## Nb2CrMn (space group Fm-3m)
PET-OMat-S (machine-learned potential) results
average volume per atom: 14.7 A^3/atom

## CsAgCaTe2 (space group I-4m2)
mBEEF results
average volume per atom: 39.2 A^3/atom

## Pt2Pd (space group I4/mmm)
DFT-HSE06 results
average volume per atom: 15.0 A^3/atom

## Ag3PdNi (space group P2/m)
MACE-MPA-0 (machine-learned potential) results
average volume per atom: 16.1 A^3/atom

## KNaTeBr2Cl4 (space group C2)
PET-OMAD-S (machine-learned potential) results
average volume per atom: 32.6 A^3/atom

## Rb2NaAgTiSe4 (space group C222), at 2 gigapascals
SevenNet-l3i5 (machine-learned potential) results
average volume per atom: 29.5 A^3/atom

## LaFCl2 (space group P6_3/mmc)
rVV10 results
average volume per atom: 24.0 A^3/atom

## Ge3Si3C2 (space group Pmm2)
r2SCAN+SOC results
average volume per atom: 15.8 A^3/atom

## CdV2Te4 (space group C2/m)
DFT-HSE06 results
average volume per atom: 26.4 A^3/atom

## Zr2Ga (space group I4/mcm)
TM results
average volume per atom: 20.1 A^3/atom
measured: volume = 20.39 Å³/atom (diffraction)

## Sc2S2Se (space group Immm), -1% strain applied along the [001] axis
PET-MAD-S 1.6 (machine-learned potential) results
average volume per atom: 22.7 A^3/atom

## Na2LiO9 (space group Imm2)
DFT-r2SCAN results
average volume per atom: 11.5 A^3/atom